First-principles data

Compound; Space group; Case; measured; Theory; Remark; Calculated minimum direct band gap [eV]
cubic perovskite PbSnO₃; -; -; PbSnO3 (Fd-3m): band gap = 2.8 eV (powder, UV-vis diffuse reflectance); PW91; -; 2.107
In₄TeSeS₂; P3m1, no. 156; -; -; HSE; -; 0.963
MgZnCl4; Cmmm; -; -; B3LYP; -; 5.057
AlGaMgO₄; R3m, no. 160; -; -; HSE; -; 4.706
GaP; R-3m; +3.6% biaxial strain in the (0001) plane; unstrained GaP (F-43m): smallest direct gap = 2.78 eV (E0 end point of the alloy series); GW (G₀W₀@PBE); -; 1.256
ordered WSe₀.₂₅Te₁.₇₅; P3m1, no. 156; -; -; r²SCAN+rVV10; -; 0.699
InSbSeTe2; -; sheet, -1% biaxial strain in its plane; -; DFT-LDA; -; 0.601
Hf₂TiSe₆; -; 2D slab, -1% uniaxial strain along the shortest lattice vector; -; r²SCAN; -; 0.333
Li4BaN2; I41/amd; -; -; r²SCAN; -; 1.370
Pb₂HfTiO₆; P4mm, no. 99; (001) in-plane biaxial strain of +1.5%; -; GGA-PBEsol; -; 2.626
InGaAlN₃; Cm, no. 8; (001) in-plane biaxial strain of -1%; -; PBE0@PBE; -; 3.146
In4Al2N4AsP; Cm; +1% uniaxial strain along [010]; -; mBJ; -; 0.250
In₅AlAs₆; P3m1, no. 156; -; -; B3LYP; -; 0.704
SnGe₂Te₃; P-3m1, no. 164; uniaxial [11-20] strain of +1.5%; -; GGA-PBEsol; doubtful: the gap is so narrow that the bands may be crossed or inverted; 0.099
ordered Si₀.₅Ge₀.₅; R3m, no. 160; (0001) in-plane biaxial strain of +0.8%; -; GGA-PBEsol; -; 0.387
ordered MgSe₀.₄Te₀.₆; C2/m, no. 12; -; -; GW (G₀W₀@PBE); -; 1.692